First-principles data

Within r2SCAN meta-GGA, Li2AgNbO4 [Pmn2_1] is found to have a volume of 12.8 Å³ per atom. Within r2SCAN meta-GGA, tetragonal BaCoS2 [P4/nmm] is found to have a formation energy of -1.39 eV per atom. Ba2BiSbO6 [R-3] was studied in HSE06 hybrid DFT, where its volume equals 15.6 Å³ per atom. Experiment gives Ba2BiSbO6 (R-3) a volume of 15.66 Å³/atom (diffraction). NpNiGa5 [P4/mmm] was studied in r2SCAN meta-GGA, where its size of the change of volume for each Li atom added equals 9.1 Å³.